When alpha-quartz silica (+2% uniaxial strain along [1-100]) is calculated with CHGNet 0.3.0+D3(BJ) (machine-learned potential), the volume is 12.9 Å³ per atom. Measurements on unstrained SiO2 (P3121) find a volume of 12.58 Å³/atom (diffraction).
When a sheet of Sb3ScSe2Te4 (+2.4% uniaxial strain in its plane, at right angles to a shortest lattice vector) is calculated with HSE06, the calculated band gap is 1.19 eV.
We ran PBEsol on hexagonal C3InNb4 (P63/mmc) (-1.6% uniaxial strain along [0001]) and found that its volume is 13.1 Å³ per atom.
When hexagonal C2NbTa (P-6) (at 5 GPa) is calculated with PBE, the change in volume is -2.063 %.
We ran mBJ on TaSbO5 (C2/m) and found that its mean electron mass is 0.42 electron masses.
We ran LDA on monoclinic AlGa3O6 (Cm) (-3% biaxial strain in the (001) plane) and found that its volume is 9.6 Å³ per atom.
When orthorhombic CaH8Mg3 (Immm) (at 6 GPa) is calculated with PBEsol, the calculated smallest direct gap is 2.986 eV.
We ran LDA on rhombohedral S8Sn3Ti (R-3m) (+3% uniaxial strain along [11-20], other dimensions held) and found that its energy relative to the unstrained cell is 4.723 meV/atom and its uniaxial stress, positive in tension is 2.264 GPa.
When orthorhombic AlGa2Sb3 (Imm2) (+1.2% biaxial strain in the (001) plane) is calculated with PBE, the lattice constant a is 4.458 Å, the lattice constant b is 13.36 Å, the lattice constant c is 6.144 Å, the density is 4.828 g/cm³, the mean distance to the nearest neighbour is 2.703 Å and the shortest distance from Ga to its first shell of neighbours is 2.701 Å.
When Hg2STe (P3m1) is calculated with PET-OMat-S (machine-learned potential), the volume is 31.9 Å³ per atom.
We ran PBEsol on Y3Sc2InN6 (Pm) (+1.8% shear strain between [100] and [010]) and found that its mean electron mass is 0.24 electron masses.
We ran SCAN on MoHfP2 (P-3m1) and found that its volume is 15.9 Å³ per atom.